Simulation summary

Ba4BiSb3O10 in P1, no. 1 by DFT-LDA (remark: doubtful: it includes the strain energy of another functional's geometry) => E_f -2.31 eV per atom
MoV in Pm-3m, no. 221 by HSEsol => calculated bandgap 0.00 eV
Ti2Sn in I4/mmm, no. 139 by DFT (PBEsol) => lowest zone-centre optic mode frequency (negative when imaginary) 194.3 1/cm
Ba2NF in R-3m, +1.6% biaxial strain in the (0001) plane by DFT (r2SCAN) => out-of-plane strain normal to (0001) -1.571 %
TlHF2 in R-3m, -1% uniaxial strain along [0001] by GLLB-SC => calculated minimum direct band gap 7.842 eV
LiInTe2 in P-3m1, no. 164, uniaxial [11-20] strain of +1.5%, laterally clamped by r²SCAN+rVV10 => E_strain 1.334 meV per atom, uniaxial tensile stress (negative in compression) 1.038 GPa
Au2Al2SeS3 in P1, no. 1 by hybrid DFT (HSE06) => calculated bandgap 1.49 eV
3R-MoSSe in R3m, no. 160, (0001)-plane biaxial strain: -1.5% by r²SCAN+D3(BJ) => E_strain 7.348 meV per atom, mean in-plane stress σ∥ (positive = tensile) -4.040 GPa
FeCuN in P4/nmm, no. 129, at p = 8 GPa by hybrid DFT (HSE06) => lowest zone-centre optic mode frequency (negative when imaginary) 87.09 1/cm
A15 V3Sb in Pm-3n, no. 223 by hybrid DFT (HSE06) => average volume per atom 14.5 Å^3/atom; vs experiment: volume 14.71 Å³/atom (diffraction)
VRuNiAu in Pmmm, no. 47, fixed VRuPtAu cell by DFT (PBEsol) => calculated bandgap 0.00 eV
NbS2 in P42/mnm, no. 136, at p = 2.5 GPa by DFT (PBEsol) => DOS within ~0.2 eV of EF 0.519 states/eV per atom
FrBe2BO3F2 in R32, no. 155 by DFT-LDA (remark: doubtful: it includes the strain energy of another functional's geometry) => E_f -3.10 eV per atom
Ca2GaSi in Amm2, no. 38 by DFT (PBEsol) => average volume per atom 24.3 Å^3/atom
ZnTl2SnSb4 in I-42m, no. 121 by MACE-MPA-0 (machine-learned potential) (remark: without LO-TO splitting) => highest-frequency Γ mode without LO–TO splitting 164 1/cm
TiNbNi2Zn2 in P-3m1, no. 164 by GAM => average volume per atom 14.0 Å^3/atom
La2H2Te2SeS in Pm, no. 6 by DFT (r2SCAN) => compression modulus 29 GPa
SnCdSeTe in Pmn21, no. 31, fixed SnGeSeTe cell by r²SCAN+rVV10 => lowest zone-centre optic mode frequency (negative when imaginary) 22.54 1/cm
Ti2TaVC4 in R-3m, no. 166 by hybrid DFT (HSE06) => calculated bandgap 0.00 eV
Ta2VSiC4 in P3m1, no. 156 by DFT (r2SCAN) (remark: without LO-TO splitting) => highest-frequency Γ mode without LO–TO splitting 708 1/cm
BaS2 in Immm, no. 71, (010)-plane biaxial strain: +1.2% by MACE-MPA-0+D3(BJ) (machine-learned potential) => average volume per atom 31.0 Å^3/atom; vs experiment: unstrained BaS2 (C2/c): volume 29.04 Å³/atom (diffraction)
Mg2NbPd3 in P4/mmm, no. 123 by optB86b-vdW => E_f -0.56 eV per atom
BaMg2Au in R3m, no. 160 by hybrid DFT (HSE06) => calculated bandgap 0.00 eV
VCu2 in Immm, no. 71 by HISS => lowest zone-centre optic mode frequency (negative when imaginary) -296.5 1/cm
chalcopyrite CdSiP2, (001)-plane biaxial strain: -1% by DFT (r2SCAN) => lowest zone-centre optic mode frequency (negative when imaginary) 69.32 1/cm, average lattice thermal conductivity at 300 K 14.22 W/(m·K), lattice contribution to the thermal conductivity normal to the c axis at 300 K 14.49 W/(m·K), lattice contribution to the c-axis thermal conductivity at 300 K 13.69 W/(m·K), isotopically pure lattice thermal conductivity κ_pure at 300 K, averaged over x, y and z 14.68 W/(m·K); vs experiment: unstrained CdSiP2 (I-42d): thermal conductivity 13.6 W/(m K) (295 K); unstrained CdSiP2 (chalcopyrite, I-42d): thermal conductivity 13.6 W/(m K) (single crystal)
V7Ge in Pm-3, no. 200 by HISS => average volume per atom 13.0 Å^3/atom
TaPt in Pmma, no. 51 by DFT (PBEsol) => compression modulus 270 GPa
NaLiGeF6 in P312 by DFT (PBEsol) => conduction-band effective mass 0.72 m0
NaSr2CsCl6 in R3, no. 146, fixed NaSr2TlCl6 cell by DFT (r2SCAN) (remark: without LO-TO splitting) => highest-frequency Γ mode without LO–TO splitting 258 1/cm
ZnCN2 in R-3m by DFT-LDA => calculated bandgap 2.11 eV; vs experiment: ZnCN2 (I-42d): band gap 4.32 eV (indirect gap)
MgGaAlSeS2Te in P1, +0.8% biaxial strain in the (001) plane by SOGGA => mean electronic dielectric constant ε∞ 6.056, n_avg (long-wavelength limit, mean over directions) 2.461
Al5Si in Cmmm, no. 65 by r²SCAN+D3(BJ) => DOS within ~0.2 eV of EF 0.379 states/eV per atom